First-principles data

HSE06@PBE predicts that GeSiS₂Se₂ (C2) has a computed energy band gap of 2.51 eV. DFT (PBE) gives LaB₂ (P6/mmm) (-1.5% biaxial strain in the (11-20) plane) a computed energy band gap of 0.00 eV. HSE06@PBE gives La₂O₂Se (P-3m1) (+0.5% biaxial strain in the (10-10) plane) a computed energy band gap of 3.45 eV. DFT (PBE) predicts that Sn3HfF10 (Pmmm) (at 3 GPa) has a computed energy band gap of 2.18 eV. PBE0 predicts that SrAl₂HfO₆ (R32) has a computed energy band gap of 6.13 eV. TPSS gives Ti₃GeO₈ (Cm) a computed energy band gap of 2.53 eV. DFT (PBEsol) predicts that Li₃Mn₂Zn₃ (P4mm) has a computed energy band gap of 0.00 eV. DFT (PBE) predicts that InAl₂AsSb₂ (Cm) has a computed energy band gap of 0.38 eV. hybrid DFT (HSE06) gives Na2Cu4S3 (C2/m) a computed energy band gap of 0.81 eV. DFT (PBEsol) predicts that rock salt HfN (Fm-3m) (-1.5% biaxial strain in the (001) plane) has a computed energy band gap of 0.00 eV. Experiment gives unstrained HfN (Fm-3m) a band gap of 0 eV (a metal, no gap). HSE06@PBE gives HfZr₃Se₈ (P-4m2) (remark: doubtful: the step to a band edge, which was taken from another method's bands, may not hold here) a computed energy band gap of 1.11 eV. DFT (r2SCAN) predicts that TaNbC₂ (P3m1) has a computed energy band gap of 0.00 eV.